DFT results

- CsKAgAuCl6 (P42/mmc): PET-OMat-S (machine-learned potential) minimum optical phonon frequency ω_min at the Γ point (imaginary modes negative) -170.9 cm⁻¹
- B2 CuZn, pressure: 10 GPa: PET-OMAD-S (machine-learned potential) volume 11.5 Å3/atom [lab value: CuZn (Pm-3m) at ambient pressure: volume = 12.77 Å³/atom (diffraction)]